Formula  Symmetry  Theory  Atomic volume [A^3/atom]  expt.
KAs4O6I  P6/mmm  DFT (PBE)  19.9  volume = 18.35 Å³/atom (diffraction)
PdF2  P2_1/c, #14  r2SCAN meta-GGA  12.9  PdF2 (P42/mnm): volume = 13.64 Å³/atom (diffraction)
YHfOsIr  P4mm  DFT (PBE)  18.8  -
LaMg2Cu  Cmcm  r2SCAN meta-GGA  23.4  -
La8Mg3NiMn4O24  R-3, #148  r2SCAN+rVV10  11.5  -
CsMn2AsPo  I4mm, #107  r2SCAN+rVV10  29.6  -
LuO(OH)  R3m, #160  r2SCAN+D4  11.9  -
LiCaN  Pnma, #62  DFT (PBE)  14.4  -
CaReB3  P21/m  r2SCAN meta-GGA  11.0  -
MnNi2BeP  P4/nmm, #129  r2SCAN+rVV10  10.8  -
Ca3SiH2  Pnma  r2SCAN meta-GGA  20.2  -
GeTe  Pm-3m, #221  r2SCAN+D4  24.7  GeTe (Fm-3m): volume = 27.27 Å³/atom (diffraction)
Zn3Ga2Te2O12  C2, #5  r2SCAN meta-GGA  11.8  -
Sr2RuTaO6  C2/m, #12  r2SCAN meta-GGA  12.6  -
LiCuNiF6  P4_2nm, #102  r2SCAN+U  10.4  -
KLaF4  R-3m, #166  r2SCAN meta-GGA  17.8  -
La5NiPb3  P6_3/mcm, #193  DFT (PBE)  32.3  -
LuSi  Cmcm, #63  r2SCAN meta-GGA  19.8  -
Ba3Cu6O8Br2  P4/mmm, #123  r2SCAN+rVV10  18.3  -
Ag2PtCl6  P-31m, #162  DFT (PBE)  23.0  -
ScCr2VS6  R-3  r2SCAN+rVV10  18.3  -
NaCuTe  P-43m, #215  r2SCAN meta-GGA  32.8  NaCuTe (P4/nmm): volume = 22.73 Å³/atom (diffraction)
CsNaFeO3  C2/c, #15  r2SCAN+U  15.3  -
WReNi2Ir2  P2_1/m, #11  r2SCAN meta-GGA  13.3  -